First-principles data

We ran PET-OMAD-S (machine-learned potential) on NaAuRe₂O₈ (I4̄) (pressure: 1.5 GPa) and found that its mean atomic volume is 13.2 Å³/atom.
We ran DFT (PBEsol) on a sheet of VCrCl6 (+1% uniaxial strain in its plane, at right angles to a shortest lattice vector) and found that its WF is 5.78 eV.
When wurtzite gallium(III) arsenide (under uniaxial strain of +2.4% in the [0001] direction) is calculated with MS2, the mean atomic volume is 23.3 Å³/atom. As measured, unstrained GaAs (F-43m) has a volume of 22.59 Å³/atom (diffraction).
When RbSr₃AsSe₂ (P4/mmm) (biaxial ε∥ = -1%, (001) plane) is calculated with r2SCAN meta-GGA, the mean atomic volume is 36.5 Å³/atom.
When wurtzite mercuric telluride is calculated with r2SCAN meta-GGA, the mean atomic volume is 35.6 Å³/atom. Experimentally, HgTe (F-43m) has a volume of 33.70 Å³/atom (diffraction).
We ran DFT-LDA on ZrMoRu₂N₂ (P4mm) (pressure: 2 GPa) and found that its a is 2.958 Å, its unit cell dimension c is 8.365 Å, its mass density is 9.469 g/cm3, its average distance from each atom to its closest neighbor is 2.049 Å, its minimum first-shell distance around Zr is 2.135 Å and its longest Zr–neighbour distance in the first coordination sphere is 2.135 Å.
We ran DFT (PBE) on MgTm₄Co (F4̄3m) and found that its a is 13.37 Å.
When an ultrathin sheet of VSnSe₄ is calculated with DFT (PBEsol), the WF is 5.42 eV.
We ran DFT (PBEsol) on CuPt-ordered Ga₂PAs (at the lattice parameters of Al₂PAs) and found that its C33 is 152.6 GPa, its C44 is 42.02 GPa, its Poisson's ratio from the Hill-averaged bulk and shear moduli is 0.231, its longitudinal sound velocity vl (polycrystalline) is 5.368 km/s, its transverse elastic wave velocity in the polycrystal is 3.173 km/s and its elastic-constant Debye temperature TD is 375.5 K.
When GeSiC₂ (P3̄m1) is calculated with rev-vdW-DF2, the mean atomic volume is 12.8 Å³/atom.
We ran DFT (PBE) on PbMgSe₂ (P3m1) (at the lattice parameters of PbCdSe₂) and found that its theoretical band gap Eg is 1.14 eV.
When TiOs (Pm3̄m) (at the lattice parameters of HfOs) is calculated with DFT (PBE), the density of states within about 0.2 eV of the Fermi energy is 0.221 states/eV per atom.
When PbTaNb₂O₆ (Amm2) is calculated with SevenNet-l3i5 (machine-learned potential) (remark: without LO-TO splitting), the maximum zone-center phonon frequency (no LO-TO splitting) is 614 cm^-1.
We ran DFT (PBE) on WReO6 (P4/mmm) (+3% biaxial strain in the (110) plane, other dimensions held) and found that its theoretical band gap Eg is 0.00 eV.
We ran DFT-LDA on Al₂AsSb (R3m) (biaxially strained by +1.5% in the (0001) plane, cell otherwise fixed) (remark: without LO-TO splitting) and found that its maximum zone-center phonon frequency (no LO-TO splitting) is 351 cm^-1.
When Ba3Zr2SnO9 (P4/mmm) is calculated with MACE-MPA-0+D3(BJ) (machine-learned potential), the formation energy per atom is -3.13 eV per atom.
When CoAg (P6̄m2) (under uniaxial strain of -3.6% in the [112̄0] direction) is calculated with SevenNet-0 (machine-learned potential), the mean atomic volume is 14.4 Å³/atom.
We ran DFT (PBE) on PbSbAsO₆ (P312) (biaxially strained by +2% in the (0001) plane, cell otherwise fixed) (remark: without LO-TO splitting) and found that its maximum zone-center phonon frequency (no LO-TO splitting) is 633 cm^-1.
We ran DFT (PBE) on BaSi₆N₈ (Imm2) (biaxial ε∥ = +1%, (100) plane) and found that its direction-averaged hole mass mh (harmonic mean) is 1.662 m₀, its total energy per atom referenced to zero strain is 2.557 meV atom⁻¹ and its mean in-plane stress σ∥ (positive = tensile) is 3.459 GPa.
We ran DFT (PBEsol) on Pd₄Ni₃ (R3̄m) (biaxial ε∥ = +2%, (0001) plane) and found that its theoretical band gap Eg is 0.00 eV.
When In5GaNAs5 (Cm) (+0.75% uniaxial strain along [001]) is calculated with DFT-LDA, the mean atomic volume is 24.4 Å³/atom.
We ran DFT (PBE) on TaSnS₄ (Cmmm) (pressure: 3 GPa) and found that its density of states within about 0.2 eV of the Fermi energy is 0.269 states/eV per atom.
We ran MACE-MPA-0 (machine-learned potential) on 2H-silicon carbide (biaxial ε∥ = +2%, (112̄0) plane) and found that its mean atomic volume is 11.0 Å³/atom. In the lab, unstrained SiC (P63mc) shows a volume of 10.34 Å³/atom (diffraction).
We ran WC on layered lithium nickelate (R3̄m) (biaxial ε∥ = +1.2%, (0001) plane) and found that its density of states within about 0.2 eV of the Fermi energy is 0.589 states/eV per atom, its mean carrier speed at the Fermi energy is 1.599 10⁵ m/s, its electron spin polarization in an energy window around EF is 99.97 % and its maximum local spin moment is 0.770 μ_B.
We ran r2SCAN meta-GGA on KCu₂BN₂ (I4/mmm) and found that its mass density is 4.719 g/cm3, its average distance from each atom to its closest neighbor is 1.867 Å, its a is 3.907 Å, its unit cell dimension c is 9.454 Å and its avg. NN distance at the Cu site (4 neighbors) is 2.203 Å.
We ran HSE06 hybrid DFT on PbFCl-type zirconium oxysulfide (biaxial ε∥ = -1%, (001) plane) and found that its theoretical band gap Eg is 1.55 eV.
We ran DFT (PBEsol) on HfTa₃Si₄ (Pmma) (pressure: 6 GPa) and found that its density of states within about 0.4 eV of the Fermi energy is 0.401 states/eV per atom.
When Ti2NbN3 (I4/mmm) (+2.25% biaxial strain in the (001) plane) is calculated with PET-OMat-S (machine-learned potential), the mean atomic volume is 10.5 Å³/atom.
We ran MS2 on PbSnBi₂ (P3m1) (biaxial ε∥ = -0.75%, (0001) plane) and found that its density of states within about 0.2 eV of the Fermi energy is 0.305 states/eV per atom.
When Ba (barium metal) (Im3̄m) is calculated with PW91, the C44 is 10.53 GPa, the Poisson's ratio from the Hill-averaged bulk and shear moduli is 0.235, the longitudinal sound velocity vl (polycrystalline) is 2.147 km/s, the transverse elastic wave velocity in the polycrystal is 1.264 km/s and the elastic-constant Debye temperature TD is 105.0 K. In experiments on it, the C44 is 10 GPa (bcc), the Poisson's ratio is 0.28 (bcc), the longitudinal speed of sound is 2080 m/s (295 K), the transverse speed of sound is 1.28 km/s and the Debye temperature is 110 K (compiled low-temperature limit).
We ran DFT (PBEsol) on WMo₂N₃ (C2/m) (under uniaxial strain of +2.4% in the [001] direction) and found that its density of states within about 0.4 eV of the Fermi energy is 0.478 states/eV per atom, its total energy per atom referenced to zero strain is 11.78 meV atom⁻¹ and its applied uniaxial stress (σ > 0 for tension) is 15.94 GPa.
When Ge₂SeS (Pmc2₁) (biaxial ε∥ = -1.2%, (001) plane) is calculated with rev-vdW-DF2, the total energy per atom referenced to zero strain is 2.178 meV atom⁻¹ and the mean in-plane stress σ∥ (positive = tensile) is -1.302 GPa.